Ga2AlP2As (space group No. 156), at the lattice parameters of In2AlP2As by MACE-MPA-0+D3(BJ) (machine-learned potential) → shear modulus (Hill average) 33.04 GPa, Young's modulus (Hill average) 75.97 GPa, elastic constant C11 87.64 GPa, elastic constant C12 15.58 GPa, elastic constant C13 6.86 GPa, elastic constant C33 91.44 GPa
Li3AuI4 (space group No. 139) by PET-MAD-S 1.6 (machine-learned potential) → shear modulus (Hill average) 12.21 GPa, Young's modulus (Hill average) 31.69 GPa, elastic constant C11 57.38 GPa, elastic constant C12 23.46 GPa, elastic constant C13 16.95 GPa, elastic constant C33 26.57 GPa
Ti5Si3 (pentatitanium trisilicide) (space group No. 140) by GGA-PBE → volume 15 Å³ per atom [expt.: Ti5Si3 (P63/mcm): volume = 15.57 Å³/atom (diffraction)]
HfTi2VO8 (space group No. 6) by MACE-MPA-0 (machine-learned potential) → volume 11 Å³ per atom
wurtzite ZnS (space group P63mc), -1.2% biaxial strain in the (11-20) plane by GGA-PBE (remark: without LO-TO splitting) → highest zone-center phonon frequency 330 cm⁻¹ [expt.: unstrained ZnS (F-43m): highest zone-centre phonon = 277 cm⁻¹ (Raman scattering at room temperature)]
Ta4WVC6 (space group No. 156) by rev-vdW-DF2 → density of states within about 0.4 eV of the Fermi level 0.367 states/eV per atom
B5N2As3 (space group No. 44), external pressure of 4 GPa by GGA-PBE → longest distance from B to its first shell of neighbours 1.760 Å, change in volume -2.120 %
MgZnO2 (space group No. 160), +0.8% equibiaxial strain in (0001) by GGA-PBEsol → energy relative to the unstrained cell 1.071 meV/atom, mean in-plane stress, positive in tension 2.010 GPa
CdPb2Te3 (space group No. 5) by PET-OMat-S (machine-learned potential) → volume 35 Å³ per atom
ZnMnO3 (space group R-3) by PBEsol+U → largest spin moment on one atom 2.843 μB
TaSiCSn (space group No. 156) by WC (remark: doubtful: it includes the strain energy of another functional's geometry) → formation energy 0.6 eV per atom
NiAs-type magnesium telluride by r²SCAN → calculated band gap 1.4 eV [expt.: MgTe (F-43m): band gap = 3.6 eV]
InGa3O6 (space group No. 146), ε_[0001] = -1.5%, uniaxial by GGA-PBEsol → calculated band gap 2.1 eV [expt.: In0.5Ga1.5O3 (alloy, monoclinic beta-Ga2O3 type (dominant), C2/m): band gap = 4.55 eV (film)]
Li3In (space group No. 225) by GGA-PBE → volume 18 Å³ per atom
cubic strontium stannate by GGA-PBEsol → lowest optical phonon at the zone centre (negative if imaginary) 60.19 cm⁻¹, mean electronic relative permittivity 4.304, long-wavelength refractive index (mean over directions) 2.075, birefringence (extraordinary less ordinary index) 0.000
Hf2TiGeO8 (space group No. 3) by revTPSS (remark: doubtful: it includes the strain energy of another functional's geometry) → formation energy -2.9 eV per atom